Simulation summary

crystal & space group & case & measured & method & result \\
\hline
tetragonal diplatinum silicide & - & at 3 GPa & - & PBE & density of states within about 0.2 eV of the Fermi level 0.247 states/eV per atom; mean Fermi velocity 10.50 10⁵ m/s \\
fcc iridium & Fm-3m & +1.2% uniaxial strain along [001] & Ir (Fm-3m): product of resistivity and mean free path 3.8 10⁻¹⁶ Ω m² (film, 295 K, by Fuchs' model, Fuchs-Sondheimer fit of resistivity against thickness) & PBEsol & density of states within about 0.2 eV of the Fermi level 0.899 states/eV per atom; mean Fermi velocity 8.018 10⁵ m/s; Drude plasma energy (mean over directions) 10.67 eV; Drude plasma energy (in the basal plane) 10.64 eV; Drude plasma energy (along c) 10.72 eV; resistivity times mean free path, ρλ (mean over directions) 3.694 10⁻¹⁶ Ω m² \\
iridium disulphide & P42/mnm & - & - & PBEsol & density of states within about 0.2 eV of the Fermi level 0.932 states/eV per atom \\
ordered Cd0.5Zn0.5 & Fd-3m & - & - & LDA & density of states within about 0.2 eV of the Fermi level 0.350 states/eV per atom; mean Fermi velocity 15.29 10⁵ m/s \\
ordered Nb0.75Ta0.25N & P-6m2 & on the lattice of Nb3VN4 & - & r2SCAN & density of states within about 0.2 eV of the Fermi level 0.162 states/eV per atom \\
CGe2Si & P-4m2 & -1.5% biaxial strain in the (001) plane & - & PBEsol & density of states within about 0.2 eV of the Fermi level 0.078 states/eV per atom; shear modulus (Hill average) 74.41 GPa; Young's modulus (Hill average) 185.2 GPa; elastic constant C11 211.3 GPa; elastic constant C12 67.77 GPa; elastic constant C13 76.91 GPa \\
Ta & Im-3m & +3% biaxial strain in the (001) plane, other dimensions held & unstrained Ta (Im-3m): plasma energy 6.2 eV, plasma energy 7.2 eV (295 K, Drude fit) & optB88-vdW & density of states within about 0.2 eV of the Fermi level 1.463 states/eV per atom; mean Fermi velocity 5.524 10⁵ m/s; Drude plasma energy (mean over directions) 8.407 eV; Drude plasma energy (in the basal plane) 8.303 eV; Drude plasma energy (along c) 8.612 eV; resistivity times mean free path, ρλ (mean over directions) 4.405 10⁻¹⁶ Ω m² \\
WNb2 & P-3m1 & on the lattice of WMo2 & - & BLYP & density of states within about 0.2 eV of the Fermi level 0.815 states/eV per atom; mean Fermi velocity 5.508 10⁵ m/s \\